First-principles data

NaNCO in R3m
functional: PBE
cell volume per atom: 14.8 A^3/atom
experimental value: volume = 13.93 Å³/atom (diffraction)

ScTiN2 in P4/mmm
functional: LDA
cell volume per atom: 9.9 A^3/atom

NiIn2 in I4/mcm
functional: LDA
cell volume per atom: 17.5 A^3/atom

Sn2GeSi in P-4m2
functional: PBEsol
cell volume per atom: 27.7 A^3/atom

Ga4SbAs3 in P-43m
functional: PET-OMAD-S (machine-learned potential)
cell volume per atom: 24.1 A^3/atom

AlAg2Y in Fm-3m
functional: LAK
cell volume per atom: 20.8 A^3/atom

parascandolaite (potassium magnesium fluoride)
functional: PBEsol
cell volume per atom: 12.7 A^3/atom
experimental value: volume = 12.67 Å³/atom (diffraction)

antifluorite sodium oxide
functional: WC
cell volume per atom: 14.4 A^3/atom
experimental value: volume = 14.25 Å³/atom (diffraction)

bcc thallium
functional: LDA
cell volume per atom: 27.2 A^3/atom
experimental value: volume = 29.25 Å³/atom (diffraction)

wurtzite CdS in P63mc, at 1 GPa
functional: PBE+D4
cell volume per atom: 24.8 A^3/atom
experimental value: CdS (P63mc) at ambient pressure: volume = 25.12 Å³/atom (diffraction)

CsRb2I3 in P-3m1
functional: LDA
cell volume per atom: 40.5 A^3/atom

AgAl3 in I4/mmm
functional: PBE
cell volume per atom: 17.0 A^3/atom

beta-lead fluoride, at 20 GPa
functional: PBE
cell volume per atom: 14.8 A^3/atom
experimental value: PbF2 (Fm-3m) at ambient pressure: volume = 18.02 Å³/atom (diffraction)

Ga2AlN3 in I-4m2, -0.5% biaxial strain in the (001) plane
functional: PET-MAD-S 1.6 (machine-learned potential)
cell volume per atom: 11.0 A^3/atom

Nb2Ta in Fd-3m
functional: r2SCAN
cell volume per atom: 18.5 A^3/atom

CaAlSiH in P3m1, -3% biaxial strain in the (0001) plane
functional: PBEsol
cell volume per atom: 16.2 A^3/atom

platinum (Pt) in Fm-3m
functional: PBEsol
cell volume per atom: 15.0 A^3/atom
experimental value: volume = 15.09 Å³/atom (diffraction)

half-Heusler PtLuSb
functional: LAK
cell volume per atom: 23.6 A^3/atom

wurtzite aluminum nitride in P6_3mc, uniaxially strained by -0.75% along [11-20]
functional: rSCAN
cell volume per atom: 10.3 A^3/atom
experimental value: unstrained AlN (P63mc): volume = 10.43 Å³/atom (diffraction)

bismuth oxysulfide (Bi2O2S) in P-3m1
functional: PBE
cell volume per atom: 18.9 A^3/atom

BiInAu in P4/nmm
functional: r2SCAN
cell volume per atom: 26.5 A^3/atom

hexagonal Ag2O in P-3m1
functional: PET-OMAD-S (machine-learned potential)
cell volume per atom: 13.7 A^3/atom
experimental value: Ag2O (Pn-3m): volume = 17.98 Å³/atom (diffraction)

BN in F-43m, +1.5% uniaxial strain along [110]
functional: PBE
cell volume per atom: 6.0 A^3/atom
experimental value: unstrained BN (F-43m): volume = 5.91 Å³/atom (diffraction)

2H-silicon carbide, at 2 GPa
functional: PBE
cell volume per atom: 10.4 A^3/atom
experimental value: SiC (P63mc) at ambient pressure: volume = 10.34 Å³/atom (diffraction)

Li3NaCl4 in Pm-3m
functional: optB88-vdW
cell volume per atom: 18.2 A^3/atom

cesium auride (CsAu) in Pm-3m
functional: PET-OMat-S (machine-learned potential)
cell volume per atom: 41.8 A^3/atom
experimental value: volume = 38.71 Å³/atom (diffraction)

Zn2MgO3 in I4/mmm
functional: PET-OMat-S (machine-learned potential)
cell volume per atom: 10.0 A^3/atom

zinc oxide (ZnO) in F-43m
functional: PBE
cell volume per atom: 12.3 A^3/atom
experimental value: ZnO (P63mc): volume = 11.90 Å³/atom (293 K, diffraction)

fluorite-type Ga2Pt in Fm-3m, at 4 GPa
functional: PBEsol
cell volume per atom: 16.8 A^3/atom
experimental value: Ga2Pt (Fm-3m) at ambient pressure: volume = 17.21 Å³/atom (diffraction)

rhombohedral Bi in R-3m, at 4 GPa
functional: PET-OMAD-S (machine-learned potential)
cell volume per atom: 31.3 A^3/atom
experimental value: Bi (R-3m) at ambient pressure: volume = 34.99 Å³/atom (4 K, diffraction)

K2NiF4-type barium orthostannate, uniaxially strained by -0.8% along [001]
functional: optB88-vdW
cell volume per atom: 17.2 A^3/atom
experimental value: unstrained Ba2SnO4 (I4/mmm): volume = 16.17 Å³/atom (diffraction)

HfSiC2 in P3m1
functional: PET-OMAD-S (machine-learned potential)
cell volume per atom: 13.0 A^3/atom